compound; space group; experimental value; functional; volume [Å³ per atom]
tetragonal GaPt₆Ta; P4/mmm; -; r2SCAN; 15
tetragonal InMg₂Rh₅Si₂; P4/mbm; -; r2SCAN; 15
Ba4LaTi5O15; C2/m; -; r²SCAN+U; 13
tetragonal La₄ScTe₅; I4/mmm; -; r²SCAN+rVV10; 32
tetragonal GaIrRuTa; I4̄m2; -; r2SCAN; 15
C14 Laves phase GdOs₂; -; volume = 18.05 Å³/atom (diffraction); r2SCAN; 18
hexagonal Bi₂IrMg₆; P6̄2m; -; r2SCAN; 23
monoclinic CsPdSe; C2/m; -; r²SCAN+rVV10; 31
monoclinic Ge₂Se₅Tl₂; C2/c; volume = 29.15 Å³/atom (diffraction); r²SCAN+rVV10; 29
Na3NpTi2S6; C2/m; -; r2SCAN; 20
rhombohedral Hf₄InTe₈; R3̄m; -; r²SCAN+rVV10; 33
rhombohedral Cs₂F₁₂ScV₃; R3̄m; -; r²SCAN+U; 17